With r2SCAN+D4, we obtain for β-CdTeO3 a lattice parameter a of 7.425 Å, a unit-cell parameter b of 14.506 Å and a unit-cell edge length c of 11.027 Å. When it is measured, a = 7.458, b = 14.522, c = 11.046 Å (293 K, diffraction, on the paper's own axes).
With PBE0, we obtain for orthoferrite TmFeO3 (remark: of the electrons alone, at long wavelengths) an index of refraction of 2.21 and a double refraction of 0.0566.
Calculations on rock salt ZrC (space group Fm-3m) with r2SCAN0 yield an orientation-averaged shear modulus G of 189 GPa, a polycrystalline elastic modulus E of 449 GPa, a Poisson's ratio of a randomly oriented polycrystal of 0.190, a second-order elastic constant C11 of 501 GPa, a second-order elastic constant C12 of 112 GPa and a second-order elastic constant C13 of 112 GPa. Measurements on ZrC (Fm-3m) find a shear modulus of 163.5 GPa (isotropic average), a Young's modulus of 406.7 GPa (cubic, ceramic, ASTM E1876 dynamic Young's modulus measurement), a Poisson's ratio of 0.19 (298 K), a C11 of 472 GPa (cubic, single crystal, 298 K) and a C12 of 100 GPa (rock salt (B1)).
Calculations on rock salt MgO with r2SCANh (remark: of the electrons alone, at long wavelengths) yield an index of refraction of 1.71 and a double refraction of 0.000. Experimentally, MgO (Fm-3m) has a refractive index of 1.71 (at about 1-5 um).
With CAM-B3LYP, we obtain for orthorhombic SrBi2Nb2O9 (structure relaxed at the r²SCAN level) a theoretical E_g (direct) of 6.61 eV. As measured, it has a band gap of 3.43 eV (powder, UV-visible absorption edge).
Calculations on Ti3O5(OH)2 (space group C2/m) (structure from r2SCAN with the rVV10 vdW correction) with r2SCAN+rVV10 with independent particles and HSE06's gap, where absorption reaches 1 per μm (remark: by direct transitions alone, 0.06 eV above the indirect gap) yield a theoretical optical band gap of 4.84 eV. In the lab, Ti3O5(OH)2 (layered trititanate, C2/m) shows a band gap of 3.65 eV (nanostructure, UV-vis diffuse reflectance).
Calculations on NdB6 (space group Pm-3m) with r2SCANh yield an orientation-averaged shear modulus G of 118 GPa, a polycrystalline elastic modulus E of 291 GPa, a Poisson's ratio of a randomly oriented polycrystal of 0.236, a second-order elastic constant C11 of 492 GPa, a second-order elastic constant C12 of 29.8 GPa and a second-order elastic constant C13 of 29.8 GPa. As measured, NdB6 (Pm-3m) has a C11 of 469 GPa (single crystal, 200 K, ultrasonic) and a C12 of 73 GPa (single crystal, 200 K, ultrasonic).
Calculations on L12 CoPt3 with r²SCAN yield a B_0 of 244 GPa.
With B3LYP, we obtain for spinel FeCr2O4 (remark: in its own antiferromagnetic order) a magnetization M of 0.0 μB/atom. Experiment gives FeCr2O4 (Fd-3m) a saturation moment per atom of 0.11 μB (spinel).
With r²SCAN, we obtain for OsO4 (space group C2/c) a heat of formation of -1.0 eV/atom. Experimentally, it has a formation enthalpy of -394 kJ/mol (298 K, Kubaschewski thermochemical tables).
Calculations on SmBiW2O9 (space group Pnma) with revPBE (remark: 4f levels left out) yield a theoretical band gap of 3.0 eV.
With optB88-vdW, we obtain for Sr(OH)2 (space group Pnma) an atomic volume of 12 Å^3/atom.
Calculations on TmPO4 (space group I41/amd) with r²SCAN yield a lattice parameter a of 6.803 Å and a unit-cell edge length c of 5.947 Å. Measurements on TmPO4 (I41/amd) find a = 6.829, c = 5.98 Å (diffraction).
With r²SCAN, we obtain for ZrS3 (space group P21/m) (remark: the highest of several in any direction) a Γ-point LO phonon wavenumber of 541 cm^-1.
With HSE06, we obtain for orthorhombic BaH2 a theoretical E_g (direct) of 4.44 eV.
With rev-vdW-DF2, we obtain for PrRu4P12 (space group Im-3) a B_0 of 166 GPa. In the lab, it shows a bulk modulus of 207 GPa (filled skutterudite).
Calculations on cubic Laves phase ZrMo2 with SCAN yield an orientation-averaged shear modulus G of 57.4 GPa, a polycrystalline elastic modulus E of 157 GPa, a Poisson's ratio of a randomly oriented polycrystal of 0.369, a second-order elastic constant C11 of 262 GPa, a second-order elastic constant C12 of 168 GPa and a second-order elastic constant C13 of 168 GPa. As measured, it has a shear modulus of 66.1 GPa (longitudinal and transverse sound velocities).
Calculations on Heusler Ru2HfSn (space group Fm-3m) with PBE0 yield a heat of formation of -0.9 eV/atom.
Calculations on Y3Fe5O12 garnet with HSE06 yield a magnetization M of 0.2 μB/atom. Experiment gives Y3Fe5O12 (Ia-3d) a saturation moment per atom of 0.248 μB (garnet, spontaneous moment extrapolated to 0 K).
With r2SCAN0, we obtain for Zr5Pb3 (space group P63/mcm) a heat of formation of -0.5 eV/atom. Experiment gives Zr5Pb3 (P63/mcm) a formation enthalpy of -404.8 kJ/mol, or -0.5244 eV/atom (high-temperature direct synthesis calorimetry).
With r²SCAN, we obtain for HgCdSBr (space group Cmmm) a cohesive energy E_coh of 1.81 eV/atom.
Calculations on aragonite-type SrCO3 with BEEF-vdW yield an atomic volume of 14 Å^3/atom. Experimentally, SrCO3 (Pnma) has a volume of 12.84 Å³/atom (diffraction).
With revPBE+D3, we obtain for lithiophilite (LiMnPO4) (remark: D3 may have made this false) a high-frequency dielectric constant of 3.29.
Calculations on chalcopyrite ZnGeAs2 with r2SCAN+rVV10 yield a second-order elastic constant C33 of 112 GPa, a second-order elastic constant C44 of 57.7 GPa and a second-order elastic constant C66 of 56.6 GPa.
Calculations on Hf3Ge2 (space group P4/mbm) with PBEsol yield a lattice parameter a of 7.078 Å and a unit-cell edge length c of 3.657 Å. In the lab, it shows a = 7.06, c = 3.72 Å (U3Si2 type).
Calculations on Ag2In2GeSe6 (space group Cc) with BEEF-vdW yield a heat of formation of -0.4 eV/atom.
Calculations on orthorhombic CuFe2S3 with r2SCANh yield a second-order elastic constant C33 of 110 GPa, a second-order elastic constant C44 of 24.8 GPa and a second-order elastic constant C66 of 18.7 GPa.
With revPBE+D3, we obtain for tetragonal CsPb2Br5 (space group I4/mcm) a second-order elastic constant C33 of 14.6 GPa, a second-order elastic constant C44 of 9.4 GPa and a second-order elastic constant C66 of 16.3 GPa.
Calculations on Na3Sn2ClF6 (space group R-3c) with vdW-DF2 yield a lattice parameter a of 5.815 Å and a unit-cell edge length c of 45.385 Å. Measurements on it find a = 5.741, c = 43.503 Å (296 K, X-ray diffraction).
With revPBE, we obtain for KBaB5O9 (space group P21/c) an atomic volume of 14 Å^3/atom. Measurements on KBaB5O9 (P21/c) find a volume of 12.29 Å³/atom (296 K, diffraction).
With SCAN, we obtain for AgInTe2 (space group I-42d) a theoretical E_g (direct) of 0.32 eV. Measurements on it find a smallest direct gap of 1.12 eV (300 K, absorption).
With PBE0, we obtain for SrAuSi3 (space group I4mm) an atomic volume of 19 Å^3/atom.